DFT results

Compound, Symmetry, Case, Theory, Remark, Result, lab value
tetragonal AgInS2, -, "Lu replacing Ag, 12.5% Lu doping", DFT (PBEsol), -, calculated maximum bandgap in the neighbourhood of the Fermi energy 0.286 eV; calculated energy gap between occupied and unoccupied states 0.000 eV, "undoped AgInS2 (chalcopyrite, I-42d): band gap = 1.91 eV (300 K, direct, photoconductivity)"
beta-CuCNS, P63mc, -, GW (G₀W₀@r²SCAN), -, calculated maximum bandgap in the neighbourhood of the Fermi energy 3.279 eV; calculated energy gap between occupied and unoccupied states 3.279 eV, band gap = 3.6 eV
orthorhombic Cd2GeAs4, Pnma, -, PBEsol+D3, "doubtful: the k-points may have missed a band edge, or a crossing of bands", calculated maximum bandgap in the neighbourhood of the Fermi energy 0.264 eV; calculated energy gap between occupied and unoccupied states 0.264 eV, -
tetragonal GaAlPSb, P-4m2, "neutral Al-on-Ga antisite, 32-atom simulation cell", HSE06 hybrid DFT, -, calculated maximum bandgap in the neighbourhood of the Fermi energy 1.089 eV; calculated energy gap between occupied and unoccupied states 1.089 eV, -
NiAs-type BaO, P63/mmc, "Sc substituting for Ba, 1 in 18", HSE06 hybrid DFT, -, calculated maximum bandgap in the neighbourhood of the Fermi energy 3.864 eV; calculated energy gap between occupied and unoccupied states 0.000 eV, "undoped BaO (NaCl structure, Fm-3m): band gap = 3.98 eV (2 K, direct, at X)"
orthorhombic Cs5Nb2S4Br9, Immm, "neutral vacancy on the Br sublattice (site 3 of 3), 40-atom simulation cell", DD-RSH-CAM, doubtful, calculated maximum bandgap in the neighbourhood of the Fermi energy 3.480 eV, -
InGa3Al2As6, P1, "neutral As vacancy (site 3 of 6), 24-atom cell", HSE06 hybrid DFT, -, calculated maximum bandgap in the neighbourhood of the Fermi energy 0.210 eV; calculated energy gap between occupied and unoccupied states 0.000 eV, -
monoclinic SnGe5, P21, -, MVS, -, calculated maximum bandgap in the neighbourhood of the Fermi energy 0.954 eV; calculated energy gap between occupied and unoccupied states 0.954 eV, -
Rb2PtC4N4, C2/c, "B substituting for C (site 2 of 2), 1 in 16", HSEsol, -, calculated maximum bandgap in the neighbourhood of the Fermi energy 1.642 eV; calculated energy gap between occupied and unoccupied states 1.582 eV; net spin magnetization integrated over the cell 1 Bohr magnetons; largest atomic spin magnetic moment 0.385 Bohr magnetons, -
tetragonal CsRbMg2Bi2, P4mm, "Li replacing Mg, 1-in-8 replacement", HSE06 hybrid DFT, -, calculated maximum bandgap in the neighbourhood of the Fermi energy 0.828 eV; calculated energy gap between occupied and unoccupied states 0.000 eV, -
Bi2Fe4O9, Pbam, -, HISS, not the ground state, calculated maximum bandgap in the neighbourhood of the Fermi energy 3.857 eV; calculated energy gap between occupied and unoccupied states 3.857 eV; largest atomic spin magnetic moment 4.250 Bohr magnetons, "optical gap = 2.13 eV (mullite-type, powder, direct transition, calcined above 873 K, diffuse reflectance), ordered moment = 3.52 μB (single crystal, for Fe, 15 K, single-crystal neutron diffraction)"
rhombohedral Ba2AuP, R-3m, "neutral H interstitial defect, 28-atom simulation cell", DD-RSH-CAM, -, calculated maximum bandgap in the neighbourhood of the Fermi energy 0.945 eV; net spin magnetization integrated over the cell 1 Bohr magnetons; largest atomic spin magnetic moment 0.013 Bohr magnetons, -
CsCaI3, R-3c, "neutral I vacancy, 30-atom cell", HSE06 hybrid DFT, -, calculated maximum bandgap in the neighbourhood of the Fermi energy 3.091 eV; calculated energy gap between occupied and unoccupied states 0.662 eV; net spin magnetization integrated over the cell 1 Bohr magnetons; largest atomic spin magnetic moment 0.078 Bohr magnetons, -
Sc3GaAl2N6, Pm, "neutral N interstitial, 24-atom cell", DFT-LDA, -, calculated maximum bandgap in the neighbourhood of the Fermi energy 0.433 eV; calculated energy gap between occupied and unoccupied states 0.000 eV, -
RbAlSbH, R3m, "neutral H vacancy, 32-atom cell", r2SCAN meta-GGA, -, calculated maximum bandgap in the neighbourhood of the Fermi energy 0.619 eV; calculated energy gap between occupied and unoccupied states 0.619 eV, -
Ga7AlP8, Pm, "neutral Ga vacancy (site 3 of 5), 32-atom cell", r2SCAN meta-GGA, "doubtful: the moment doesn't fit the electron count, so bands are partly filled on this k-mesh", calculated maximum bandgap in the neighbourhood of the Fermi energy 1.250 eV; calculated energy gap between occupied and unoccupied states 0.000 eV, -